Simulation summary

Task: estimate the DFT-PBEsol result for Zn4S3Te (No. 156).
Answer: lattice constant a 3.913 angstrom, c lattice constant 12.84 angstrom, mass per unit volume 4.733 g/cc and mean nearest-neighbour (NN) spacing 2.353 angstrom

Experiment gives Mo2C (Pbcn) a = 4.731 Å (powder XRD, on the paper's own axes). Experiment gives unstrained Mo2C (β, orthorhombic, Pbcn) a density of 9.18 g/cm³.
Q: What does DFT-PBE give for orthorhombic Mo2C (biaxial ε∥ = +2%, (001) plane)?
A: The lattice constant a is 4.834 angstrom, the unit cell dimension b is 6.183 angstrom, the c lattice constant is 5.136 angstrom, the mass per unit volume is 8.824 g/cc, the mean nearest-neighbour (NN) spacing is 2.092 angstrom and the d_min(Mo–first shell) is 2.092 angstrom.

Q: What does PBE+D3(BJ) give for AuYH4 (No. 65) (at 4.5 GPa)?
A: The lattice constant a is 4.579 angstrom, the unit cell dimension b is 6.160 angstrom, the c lattice constant is 4.226 angstrom, the mass per unit volume is 8.078 g/cc and the mean nearest-neighbour (NN) spacing is 1.702 angstrom.

Q: What does DFT-PBE give for LuNiFeO4 (No. 160)?
A: The lattice constant a is 3.419 angstrom, the c lattice constant is 24.50 angstrom, the mass per unit volume is 7.102 g/cc, the mean nearest-neighbour (NN) spacing is 1.966 angstrom, the d_min(Fe–first shell) is 1.875 angstrom and the d_max from Fe to its first coordination shell is 1.975 angstrom.

Task: estimate the PBE+U result for TlCoTiO4 (No. 62).
Answer: lattice constant a 9.653 angstrom, unit cell dimension b 7.124 angstrom and c lattice constant 5.535 angstrom

Q: What does PBE+U give for Gd3Ga2Al10 (Imm2)?
A: The lattice constant a is 4.170 angstrom, the unit cell dimension b is 12.89 angstrom and the c lattice constant is 11.32 angstrom.

Q: What does PBE+D3(BJ) give for SnZrGe2Se8 (No. 25)?
A: The lattice constant a is 3.677 angstrom, the unit cell dimension b is 5.307 angstrom, the c lattice constant is 14.69 angstrom, the mass per unit volume is 5.718 g/cc, the mean nearest-neighbour (NN) spacing is 2.591 angstrom and the d_min(Se–first shell) is 2.497 angstrom.

Q: What does DFT-PBEsol give for TiVGe4 (No. 22)?
A: The lattice constant a is 4.904 angstrom, the unit cell dimension b is 8.417 angstrom, the c lattice constant is 8.655 angstrom, the mass per unit volume is 7.238 g/cc, the mean nearest-neighbour (NN) spacing is 2.583 angstrom and the d_min(V–first shell) is 2.585 angstrom.